DFT results

AsSbSTe2 in R3m by DFT (LDA) → volume per atom 25.7 Å3/atom
Fe7Co in No. 10, +1.6% equibiaxial strain in (100) by DFT-PBE → volume per atom 11.7 Å3/atom
h-BN in P63/mmc, +3% uniaxial strain along [1-100] by GFN1-xTB (tight binding) → volume per atom 9.4 Å3/atom; vs measured: unstrained BN (P63/mmc): volume 9.04 Å³/atom (diffraction)
Cr2WMoN4 in P3m1, -1% biaxial strain in the (0001) plane by SevenNet-l3i5 (machine-learned potential) → volume per atom 9.2 Å3/atom
ZrTiCu2 in No. 51 by DFT-PBE → volume per atom 16.2 Å3/atom
SnS in No. 64 by DFT (LDA) → volume per atom 23.5 Å3/atom; vs measured: SnS (Pnma): volume 24.19 Å³/atom (diffraction)
RuCuBC in Amm2 by DFT (LDA) → volume per atom 8.8 Å3/atom
Pb2HfNbO6 in No. 123 by DFT-PBEsol → volume per atom 13.5 Å3/atom
Mg2NiGaO5 in No. 46 by PBE+U → volume per atom 10.4 Å3/atom
Co3Ag2Cu in No. 156, -0.8% equibiaxial strain in (0001) by MACE-MPA-0 (machine-learned potential) → volume per atom 13.5 Å3/atom
A15 Cr3Ir, uniaxially strained by -0.8% along [110] by DFT-r2SCAN → volume per atom 12.2 Å3/atom; vs measured: unstrained Cr3Ir (Pm-3n): volume 12.71 Å³/atom (diffraction)
A15 Nb3Sb by CHGNet 0.3.0 (machine-learned potential) → volume per atom 18.9 Å3/atom; vs measured: volume 18.19 Å³/atom (diffraction)
CdHgZn2S4 in No. 156, -2% equibiaxial strain in (0001) by DFT-PBE → volume per atom 22.6 Å3/atom
Ag5BiS4 in No. 36 by MACE-MPA-0 (machine-learned potential) → volume per atom 22.7 Å3/atom
perovskite NaSbO3 in No. 62, Pna2_1 starting structure by DFT-r2SCAN → volume per atom 11.3 Å3/atom; vs measured: volume 11.21 Å³/atom (diffraction)
Cd2HgZnS4 in No. 156 by SevenNet-0 (machine-learned potential) → volume per atom 24.9 Å3/atom
LaLuAl2O6 in No. 155 by PET-OMat-S (machine-learned potential) → volume per atom 10.7 Å3/atom
GaAl3As3Sb in No. 46 by PBE+D3(BJ) → volume per atom 24.4 Å3/atom
TiSnS4 in No. 74 by SevenNet-l3i5 (machine-learned potential) → volume per atom 22.6 Å3/atom
MgCdSSe in R3m by DFT-PBE → volume per atom 20.9 Å3/atom
IrCoNiSi6 in No. 107, P = 12 GPa by DFT (LDA) → volume per atom 12.5 Å3/atom
VRhAs in No. 62 by DFT-PBE → volume per atom 14.7 Å3/atom
SnHfSe4 in No. 65 by DFT-PBE → volume per atom 27.5 Å3/atom
MgAg2In in No. 225, uniaxially strained by -4.5% along [111] by DFT-PBE → volume per atom 18.9 Å3/atom
LuGe2 in No. 65, +1% equibiaxial strain in (100) by rev-vdW-DF2 → volume per atom 20.5 Å3/atom
Mg2ScTa in No. 25, +1.6% equibiaxial strain in (001) by PET-OMat-S (machine-learned potential) → volume per atom 21.3 Å3/atom
GeSi3 in No. 160, P = 1 GPa by GFN1-xTB (tight binding) → volume per atom 22.3 Å3/atom
NaAsF6 in No. 148 by DFT-PBEsol → volume per atom 14.5 Å3/atom
AuIn8Sb in No. 21 by DFT-r2SCAN → volume per atom 26.4 Å3/atom
Ni4GeSi3 in No. 146, -3% equibiaxial strain in (0001) by MACE-MPA-0 (machine-learned potential) → volume per atom 11.4 Å3/atom
CoNiCu in P3m1, -1% uniaxial strain along [1-100] by DFT-PBE → volume per atom 11.2 Å3/atom
KBiTi2O6 in No. 123 by DFT-PBE → volume per atom 12.2 Å3/atom